With PBEsol, we obtain for BiSeI [Pnma] a volume of 32.0 Å³ per atom. Experiment gives BiSeI (Pnma) a volume of 32.34 Å³/atom (293 K, diffraction).